Simulation summary

BaTiSe<sub>3</sub> (barium titanium selenide) (space group P4mm, No. 99)
functional: HSE06
volume per atom: 26 Å³ per atom

CaF2 (space group Fm-3m), +2% uniaxial strain along [110]
functional: SevenNet-l3i5 (machine-learned potential)
volume per atom: 14 Å³ per atom
experiment: unstrained CaF2 (Fm-3m): volume = 13.58 Å³/atom (diffraction)

GaAlSSe<sub>2</sub> (space group Cc, No. 9), -3% (001) biaxial strain
functional: PBE0-1/3
volume per atom: 23 Å³ per atom

ScNi<sub>4</sub>Pb (space group Cmmm, No. 65)
functional: r2SCAN
volume per atom: 15 Å³ per atom

KRb3Sr4BiAs3 (space group I4mm, tetragonal)
functional: PET-OMat-S (machine-learned potential)
volume per atom: 42 Å³ per atom

CrMn2Ga (space group Fm-3m), -1.2% biaxial strain in the (001) plane
functional: SOGGA
remark: doubtful
volume per atom: 11 Å³ per atom

ZrPb2 (space group Cmcm)
functional: MACE-MPA-0 (machine-learned potential)
volume per atom: 25 Å³ per atom

TiRuCoGa (space group F-43m, No. 216)
functional: SevenNet-0 (machine-learned potential)
volume per atom: 13 Å³ per atom

B<sub>3</sub>N<sub>2</sub>P (space group I-4m2, No. 119)
functional: PET-OMat-S (machine-learned potential)
volume per atom: 8 Å³ per atom

SbScO<sub>3</sub> (space group R3m, No. 160)
functional: HSE06
volume per atom: 15 Å³ per atom

PbNi<sub>2</sub>Sn<sub>2</sub>O<sub>7</sub> (space group I4/mmm, No. 139)
functional: optPBE-vdW
remark: not the ground state
volume per atom: 12 Å³ per atom

CdHfO<sub>3</sub> (cadmium hafnate) (space group R-3, No. 148)
functional: PBEsol
volume per atom: 13 Å³ per atom